| Compound | Space group | Method | Result | measured |
|---|---|---|---|---|
| stibiotantalite (TaSbO4) | - | G0W0 with spin-orbit coupling | calculated E_gap 4.65 eV | band gap = 3.7 eV (powder, diffuse reflectance) |
| Rb2AgAu2 | Immm | r2SCAN+rVV10 | volume 28.8 Å³/atom | - |